We ran PET-OMat-S (machine-learned potential) on a neutral Gd-on-Y antisite in GdYSb2 (space group R-3m) (28-atom cell, from the pure elements) and found that its ΔE$_f$ is -0.01 eV.
We ran DFT-PBE on rock-salt PbSe and found that its volume per atom is 30.1 A^3/atom. Experiment gives PbSe (Fm-3m) a volume of 28.71 Å³/atom (diffraction).
When TaC (space group No. 216) is calculated with DFT-PBEsol, the density of electronic states g(E) within roughly 0.2 eV on either side of the Fermi level is 0.360 states/eV per atom and the Fermi velocity averaged over the Fermi surface is 6.948 10⁵ m/s.
When SnGeSiN$_4$ (space group No. 11) is calculated with PBE+D3(BJ), the effective mass of electrons is 0.29 mₑ.